Computed values

PBEsol+U+V (U and V by linear response) run on ilmenite cobalt metatitanate, element: Co finished: largest atomic magnetic moment from PBEsol+U+V = 2.60 μB
PBE run on GdRh5 [No. 191] finished: ΔEf = -0.3 eV/atom
r2SCAN run on Ag3F8 [No. 2] finished: calculated density = 4.68 g/cm3, energy above the lowest-energy combination of other phases = 35 meV/atom, cohesive energy = 2.61 eV/atom
r2SCAN run on β-CsCoO2 finished: volume per atom = 19 Å3/atom
r²SCAN+rVV10 run on BiSiS3 [R-3] finished: volume per atom = 24 Å3/atom
PBE run on cadmium metagermanate [No. 15] finished: ΔEf = -1.4 eV/atom
PBEsol against the same mixture run on SrMnCl4 [I41/a], compare: mixture finished: PBEsol decomposition energy ΔE_decomp (compound minus competing-phase mixture) = 19 meV/atom
r²SCAN+rVV10 run on BaNi2F6 [No. 162] finished: ΔEf = -2.9 eV/atom
r2SCAN run on Zr2FeH5 [No. 63] finished: ΔEf = -0.4 eV/atom
r2SCAN run on Eu2ZnO2Cl4 [No. 115] (remark: the magnetic order is undecided) finished: highest magnetic moment on any atom = 5.99 μB, μ0M = 0.74 T, magnitude of the spin polarization at the Fermi level = 100 %, energy of the lowest non-ferromagnetic order relative to the ferromagnetic state = 0.0 meV per magnetic atom
r2SCAN run on NaNd2OsO6 [P21/c] finished: largest altermagnetic splitting between spin-up and spin-down bands = 0.07 eV, mean altermagnetic spin-splitting energy ⟨ΔE⟩ = 0.014 eV, energy gain of the most stable altermagnetic configuration over the lowest non-altermagnetic one = -0.2 meV per magnetic atom
r²SCANh run on Li5Cu3S4 [No. 111] finished: calculated Eg^dir = 2.86 eV, calculated density = 3.37 g/cm3, energy above the lowest-energy combination of other phases = 23 meV/atom
QSGW run on vacancy-ordered double perovskite Cs2SnCl6 [Fm-3m] finished: calculated bandgap = 6.4 eV [lab value: optical gap = 4.66 eV (diffuse reflectance)]
r2SCAN run on Ir2Si [No. 225] finished: K0 = 277 GPa
r2SCAN run on ScV2B6 [R-3m] finished: calculated bandgap = 0.0 eV
HSE06 run on LiZnBO3 [No. 2] finished: calculated Eg^dir = 5.78 eV
r²SCAN+rVV10 run on Ca(OH)2·H2O [No. 26] finished: calculated density = 2.35 g/cm3, energy above the lowest-energy combination of other phases = 6 meV/atom, cohesive energy = 4.19 eV/atom
r2SCAN run on Cs3Fe4(PO4)4 [P-4] finished: volume per atom = 18 Å3/atom
r2SCAN run on Mn2CuBi2 [No. 187] finished: highest magnetic moment on any atom = 4.14 μB, μ0M = 0.88 T, magnitude of the spin polarization at the Fermi level = 5 %, energy of the lowest non-ferromagnetic order relative to the ferromagnetic state = 99 meV per magnetic atom
r²SCAN+U linear response run on Li2AlMoO4 [No. 13], transition: Néel finished: mean-field Néel temperature T_N from linear-response theory = 2312 K, Weiss constant θ from linear-response Jij = -3546 K, width of the magnon spectrum calculated by linear response = 528 meV, spin-wave velocity vsw from linear-response theory = 154.4 km s⁻¹
r²SCAN+rVV10 run on K2Na2WO5 [No. 12] finished: shear modulus = 20 GPa, Young's modulus of elasticity = 54 GPa
r²SCAN+rVV10 run on K2LiFeI6 [No. 14] finished: volume per atom = 35 Å3/atom
PBE run on Cs5GdO4 [No. 5] finished: calculated density = 4.94 g/cm3, energy above the lowest-energy combination of other phases = 12 meV/atom, cohesive energy = 3.58 eV/atom
r²SCAN+U with independent particles and HSE06's gap, at 589 nm run on K2FeAuF6 [No. 225], gap: HSE06, wavelength: 589, thickness: 500 finished: refractive index n at 589 nm (below the direct band gap) = 1.72, double refraction at 589 nm (if that is longer than the direct-gap wavelength) = 0.010
r²SCAN+U run on double perovskite bismuth nickel manganese oxide [No. 14] finished: ΔEf = -1.5 eV/atom
r²SCAN+U run on NaNiMoF6 [No. 146] finished: highest magnetic moment on any atom = 1.76 μB, μ0M = 0.00 T, energy of the lowest non-ferromagnetic order relative to the ferromagnetic state = -4.5 meV per magnetic atom
r2SCAN run on Ba3Zr2Os2O12 [No. 224] finished: calculated density = 7.21 g/cm3, cohesive energy = 6.24 eV/atom
PBEsol run on CaLuPd6Ge [No. 11] finished: volume per atom = 17 Å3/atom
r2SCAN run on vanadyl molybdate [No. 85] finished: ΔEf = -2.3 eV/atom
r²SCAN+U run on vanadium(II) oxide [No. 12] finished: magnitude of the spin polarization at the Fermi level = 4 %
r2SCAN run on Cs2K2RhO4 [No. 12] finished: ΔEf = -1.3 eV/atom
r²SCAN+U run on Co2PdCl6 [No. 164] finished: volume per atom = 23 Å3/atom